rigid-ion Morse (force field) run on orthorhombic Ba2SrTi3O9 (space group No. 65), (001) plane strained biaxially by -1.5% finished: energy relative to the unstrained cell = 4.111 meV/atom, mean in-plane stress, positive in tension = -3.564 GPa
r2SCAN run on rhombohedral ordered Hf0.5Zr0.25Ti0.25O2 (space group No. 160), under 4 GPa finished: volume = 10.3 Å³ per atom
PBE0@PBE run on trigonal ordered Mg0.5Zn0.5S0.25Se0.75 (space group No. 156), ε_biax = +1% in the (0001) plane, all other strains zero finished: theoretical band gap = 3.57 eV
LDA run on Ga3AlP2As2 (space group Pm), +1.6% biaxial strain in the (001) plane finished: energy relative to the unstrained cell = 5.743 meV/atom, mean in-plane stress, positive in tension = 2.698 GPa
r2SCAN run on MnSb2F12, free-standing 2D crystal finished: largest spin moment on one atom = 4.256 μB
r2SCAN run on tetragonal InGa2P3 (space group No. 119), ε_[100] = -1.2%, uniaxial finished: lowest optical phonon at the zone centre (negative if imaginary) = 76.65 cm⁻¹, mean electronic relative permittivity = 9.496, long-wavelength refractive index (mean over directions) = 3.082
PBE+D4 run on cubic potassium cadmium fluoride (space group No. 221) (remark: doubtful) finished: hole mass (harmonic mean over directions) = 0.965 m_e
PET-OMAD-S+D3(BJ) (machine-learned potential) run on MgZnSnSe4 (space group Aem2) finished: bulk modulus = 34 GPa
r2SCAN run on hexagonal Ga2NP (space group No. 187) (remark: doubtful: it includes the strain energy of another functional's geometry) finished: formation energy = 0.36 eV per atom
PBE+D3(BJ) run on AlB3N4 (space group Imm2) finished: longest distance from N to its first shell of neighbours = 1.569 Å
PBE run on monoclinic KLaAl2As2 (space group No. 6) finished: mean distance from the K site to its 5 nearest neighbours = 3.407 Å
PBEsol run on θ-tantalum nitride (space group No. 187) finished: volume = 10.7 Å³ per atom [measured: volume = 10.78 Å³/atom (diffraction)]